Calculated properties

Calculations on CsBaTa2O6F (P4/mmm, no. 123) with HSE06 yield a magnetization M of 0.00 μ_B/atom.
Calculations on GaCl3 (P21/c) with optB86b-vdW yield a heat of formation of -1.26 eV per atom. When GaCl3 (C2/m) is measured, the formation enthalpy is -525 kJ/mol (298 K, thermochemical tables).
Calculations on NdMg12 (I4/mmm) with r²SCAN yield a shear modulus of 32 GPa and an elastic modulus (E) of 77 GPa.
With r2SCAN, quasi-harmonic to first order, we obtain for Mg3Ni3Al2 (P4/mmm) a r2SCAN-calculated average linear thermal expansivity at T = 300 K of 16.2 ppm/K, a r2SCAN average linear TEC in the range 300–1000 K of 17.2 ppm/K, an average Grüneisen parameter at 300 K (r2SCAN) of 1.54 and an isochoric temperature derivative of pressure at 300 K from r2SCAN of 3.94 MPa/K.
With r2SCAN+rVV10, we obtain for LiAl2PN4 (Pmn2_1, no. 31) a magnetization M of 0.00 μ_B/atom.
Calculations on SrBe2As2 (I4/mmm) with r²SCAN yield a mean atomic volume of 18.5 Å³ per atom.
Calculations on tricopper nitride (Pm-3m, no. 221) with HSE06 yield a calculated minimum vertical gap between the valence and conduction bands of 1.69 eV, a density ρ of 6.10 g/cm3 and a signed distance to the hull of all other phases (positive above) of 198 meV/atom. Experimentally, it has a density of 5.84 g/cm³ (D0_9). Experimentally, Cu3N (Pm-3m) has a smallest direct gap of 1.79 eV (direct Tauc gap, N-rich film sputtered in pure N2 at 3.5 Pa, surface oxidised, transmission).
Calculations on KLa5C2Cl10 (P21/c) with r2SCAN+rVV10 yield a magnetization M of 0.00 μ_B/atom.